Bulk modulus, by material and method

filled beta-Mn-type Mo3Pd2N: calculated: r²SCAN 287 GPa | experiment: 333 GPa (cubic, 300 K, high-pressure powder XRD in diamond-anvil cell)
orthorhombic CsPbCl3 (Pnma): calculated: r2SCAN+rVV10 24 GPa | experiment: 19 GPa (orthorhombic perovskite, 300 K, high-pressure synchrotron powder XRD); 25.4 GPa (3D perovskite, single crystal, equation-of-state fit to published single-crystal X-ray data)
rutile-type ZnF2: calculated: HSE06 108 GPa; LDA 128 GPa; PBEsol 112 GPa; PBE 95.8 GPa; r²SCAN 117 GPa | experiment: 105 GPa; 110.54 GPa (rutile, 298 K, adiabatic, Hill average of single-crystal constants, ultrasonic pulse)
C40 NbSi2 (P6222): calculated: PBEsol 188 GPa; r²SCAN 184 GPa; LDA 193 GPa; PBE 175.2 GPa; PET-MAD-S 1.6 (machine-learned potential) 162.2 GPa | experiment: 191.5 GPa (single crystal, resonant ultrasound spectroscopy)
EuTiO3 (I4/mcm): calculated: PBE 176 GPa | experiment: 190.3 GPa (powder, 295 K, synchrotron diffraction in a diamond anvil cell)
YAG (Y3Al5O12): calculated: r²SCAN 187 GPa; HSE06 186 GPa; LDA 194 GPa; PBE0 186 GPa; PBE 168 GPa | experiment: 185 GPa (single crystal, 295 K, from measured single-crystal elastic constants); 186 GPa (garnet); 180 GPa; 180.3 GPa (garnet)
EuPO4 (P21/c): calculated: PBEsol 109 GPa; PBE0 123 GPa; LDA 126 GPa; r²SCAN 117 GPa; PBE 92.9 GPa | experiment: 127 GPa (polycrystal)
corundum-type Ti2O3 (R-3c): calculated: PBE 213 GPa; PBEsol 232 GPa; r2SCAN+U, Reuss's bound, as under hydrostatic pressure 174 GPa; PBE0 204 GPa; r²SCAN 231 GPa | experiment: 207.63 GPa (α-Al2O3 type, 296 K, adiabatic, Hill average of single-crystal constants, ultrasonic pulse)
tetragonal CsPb2Br5: calculated: PBE 11.5 GPa; PBEsol 15.5 GPa; r²SCAN 14.6 GPa; LDA 21.7 GPa; HSE06 11.5 GPa | experiment: 11.5 GPa (tetragonal layered, high-pressure diffraction)
spinel ZnCr2Se4: calculated: r²SCAN 78 GPa | experiment: 74.2 GPa (powder, 300 K, synchrotron XRD in diamond anvil cell)
Mo5SiB2 T2 phase: calculated: r²SCAN 285 GPa; PBE 270 GPa | experiment: 277 GPa (single crystal, isotropic average of single-crystal elastic constants)
KBe2(BO3)F2 (R32): calculated: r²SCAN 53.7 GPa; r2SCAN+rVV10 55 GPa | experiment: 32 GPa (synchrotron powder XRD to 9.7 GPa)
mullite-type BiMn2O5: calculated: HSE06 140 GPa; PBE0 141 GPa; r²SCAN 149 GPa; LDA 177 GPa; PBEsol 157 GPa | experiment: 138 GPa (synchrotron powder XRD in diamond anvil cell)
filled skutterudite LaRu4P12: calculated: HSE06 185 GPa; PBE0 186 GPa; PBE 163 GPa; r²SCAN 173 GPa; PBEsol 179 GPa | experiment: 172 GPa (filled skutterudite); 170 GPa (synchrotron powder XRD in diamond anvil cell to 10 GPa)
SmPO4 (P21/c): calculated: r²SCAN 132 GPa | experiment: 127 GPa (polycrystal)
orthorhombic LaFeO3 (Pnma): calculated: r²SCAN 175 GPa; r2SCAN+U 176 GPa; r2SCAN+U+rVV10 181 GPa | experiment: 175 GPa (powder, 110 K, high-pressure neutron diffraction to 6.4 GPa); 170 GPa (powder, 290 K, high-pressure neutron diffraction to 5.5 GPa); 172 GPa (high-pressure diffraction)